Compound  Space group  System  Theory  Remark  Result  measured
trigonal Zn2CdMg3Se6  P3m1  -  r²SCAN  -  formation energy -1.12 eV per atom  -
hcp Na  -  -  MACE-MPA-0 (machine-learned potential)  -  volume 36.5 Å³ per atom  volume = 37.81 Å³/atom (5 K, diffraction)
rhombohedral LiF2H  R-3m  -  GW (G₀W₀@PBE)  -  calculated smallest direct gap 12.45 eV  -
In4Te2SeS  P3m1  -  r2SCAN+D3(BJ)  doubtful: the gap is so narrow that the bands may be inverted  hole mass (harmonic mean over directions) 0.111 m_e  -
Cu2InAlO4  C2/m  +1.6% uniaxial strain along [010]  HSE  -  calculated band gap 2.47 eV  -
trigonal BiCuTe2  P3m1  -  PET-OMat-S (machine-learned potential)  -  formation energy 0.00 eV per atom  BiCuTe2 (phase not stated): formation enthalpy = -61.3 kJ/mol (298 K, EMF)
monoclinic K6Si2O7  P21/c  +0.8% strain applied along the [010] axis  r²SCAN  -  calculated band gap 4.25 eV  -
hexagonal MoWSe4  P-6m2  biaxially strained by -1.6% in the (0001) plane  PBE+D3(BJ)  without LO-TO splitting  highest zone-center phonon 352 cm⁻¹  -
orthorhombic Ta3CN2  Imm2  -  revPBE  -  density of states within about 0.4 eV of the Fermi level 0.233 states/eV per atom  -
zinc-blende GaN  -  biaxially strained by +1% in the (110) plane  r2SCAN+D4  -  electron effective mass 0.17 electron masses  unstrained GaN (zincblende, F-43m): electron mass = 0.15 m_e (band edge)
TiSnS3Se  P3m1  -  PET-OMat-S+D3(BJ) (machine-learned potential)  without LO-TO splitting  highest zone-center phonon 366 cm⁻¹  -
monoclinic Hf2NiLiF11  C2/m  -  PBE+U  -  magnetic moment 0.13 μB per atom  -